{"compound": "γ′-TiCo3", "system": "(110) in-plane biaxial strain of +3%", "method": "LDA+SOC", "D(E) averaged from about 0.2 eV below to about 0.2 eV above E_F [states/eV per atom]": 1.569, "largest local magnetic moment (spin contribution) [Bohr magnetons]": 0.808, "largest absolute orbital contribution to an atom's magnetic moment [Bohr magnetons]": 0.047}
{"compound": "wurtzite beryllium monoxide", "space_group": "P63mc, No. 186", "system": "-3.6% [1-100] uniaxial strain", "method": "HSE06", "calculated band gap E_g [eV]": 9.69, "experiment": "unstrained BeO (wurtzite, P63mc): band gap 10.6 eV"}